First-principles data

cesium potassium selenide CsKSe [P-62m] by r²SCAN+rVV10 => crystallographic density D_x 3.69 g/cc, E_compound − E_competing phases -10 meV/atom, E_coh 2.78 eV/atom
U2PtC2 [I4/mmm] by DFT (r2SCAN) => largest atomic magnetic moment 1.32 Bohr magnetons, μ_0M_s 0.48 T, abs((N_↑ − N_↓)/(N_↑ + N_↓)) at E_F 35 %, min(E_non-FM) − E_FM 33 meV per magnetic atom
lithium yttrium selenide LiYSe2 [R-3m] by hybrid DFT (HSE06) => calculated direct gap E_g^dir 3.63 eV
Ti-Tl compound Ti3Tl [Pm-3m] by DFT (r2SCAN) => crystallographic density D_x 7.67 g/cc, E_compound − E_competing phases -51 meV/atom, E_coh 4.11 eV/atom, density of states at the Fermi level 0.43 per eV per atom
Fe4ZnCaLi4O10 [Cm] by DFT (r2SCAN) => magnetic moment 0.00 Bohr magnetons per atom
Hf-Re-Mn compound Hf2ReMn [Fm-3m] by DFT (PBEsol) => largest atomic magnetic moment 1.12 Bohr magnetons, μ_0M_s 0.00 T, abs((N_↑ − N_↓)/(N_↑ + N_↓)) at E_F 0.0 %, min(E_non-FM) − E_FM -6 meV per magnetic atom
EuICl [P4/nmm] by r²SCAN+rVV10 => largest atomic magnetic moment 6.89 Bohr magnetons, μ_0M_s 0.90 T, min(E_non-FM) − E_FM 1.1 meV per magnetic atom
Ca5PdSn2 [Fmmm] by DFT (r2SCAN) => largest atomic magnetic moment 0.04 Bohr magnetons, μ_0M_s 0.03 T, abs((N_↑ − N_↓)/(N_↑ + N_↓)) at E_F 31 %, min(E_non-FM) − E_FM 4 meV per magnetic atom
niobium sulfide NbS3 [P2_1/m] by r²SCAN+rVV10 => volume per atom 18.2 A^3/atom
sodium bismuth tantalum oxide NaBi2TaO6 [R3] by hybrid DFT (HSE06) => calculated bandgap energy 4.37 eV
trirutile Al2TeO6 by DFT (r2SCAN) => magnetic moment 0.00 Bohr magnetons per atom
Mn(OH)3 [Cc] by hybrid DFT (HSE06) => bandgap calculated with the HSE06 hybrid functional 1.22 eV
CsAgN2O6 [C2/m] by r²SCAN+rVV10 => ΔH_f -0.74 eV/atom
TcCl3 [C2/m] by r²SCAN+rVV10 => E_AFM − E_FM at the same geometry -0.6 meV per magnetic atom, Δ(E_↑↓ − E_↑↑) per 1% increase in cell volume 0.01 meV per magnetic atom, ratio of local moment magnitudes in the ferromagnetic state to those in the antiferromagnetic state 1.00, (V_↑↑ − V_↑↓)/V_↑↓ 0.00 %
Cs2Se [Fm-3m] by hybrid DFT (HSE06) => calculated bandgap energy 2.62 eV
florenskyite (FeTiP) by DFT (PBEsol) => crystallographic density D_x 6.27 g/cc, density of states at the Fermi level 0.88 per eV per atom
CaMnO4H2 [C2/c] by DFT (PBE) => magnetic moment 0.00 Bohr magnetons per atom
spinel Al2HgS4 by DFT (r2SCAN) => ΔH_f -0.97 eV/atom
MoMnSi [Cmcm] by DFT (r2SCAN) => ΔH_f -0.33 eV/atom
HoIrAl [Pnma] by DFT (PBE) => volume per atom 19.1 A^3/atom
ZrNF [P2_1/c] by DFT (r2SCAN) => crystallographic density D_x 5.43 g/cc, E_compound − E_competing phases -100 meV/atom, E_coh 6.62 eV/atom
CrGeWO6 [P42nm] by DFT (PBE) => calculated bandgap energy 0.41 eV
potassium cobalt iron oxide K4Co3FeO8 [P1] by r²SCAN+U => ΔH_f -1.50 eV/atom
FePO4 [C222], compare: structure by RPBE against the same structure => relative energy ΔE_RPBE with respect to the trial's reported lower-energy structure -4 meV/atom
Cs4CdBi2 [P42/mnm] by r²SCAN+rVV10 => ΔH_f -0.46 eV/atom
lanthanum palladium silicide LaPd2Si2 [I4/mmm] by DFT (r2SCAN) => magnetic moment 0.00 Bohr magnetons per atom
rhodium vanadium oxide RhVO4 [Cmmm] by hybrid DFT (HSE06) => calculated bandgap energy 0.00 eV
lithium calcium manganese nitride Li5Ca3MnN6 [P2_1/m] by DFT (r2SCAN) => ΔH_f -0.77 eV/atom
KAlSi3O8 [C2] by r²SCAN0 => calculated bandgap energy 7.85 eV
barium strontium iron oxide Ba2Sr2Fe4O9 [P4/mmm], transition: Néel by PBE force theorem => paramagnetic Curie temperature θ_p (force theorem) -1121 K, magnon bandwidth W (force theorem) 208 meV, spin-wave velocity c from force-theorem calculations 71.0 km/s
Ca-Hg-Tl compound Ca3HgTl [I4mm] by DFT (PBEsol) => crystallographic density D_x 5.91 g/cc, density of states at the Fermi level 0.59 per eV per atom
barium aluminum silicide BaAl2Si2 [I4/mmm] by DFT (r2SCAN) => volume per atom 23.1 A^3/atom; vs experiment: BaAl2Si2 (Pnma): volume = 23.16 Å³/atom (298 K, diffraction)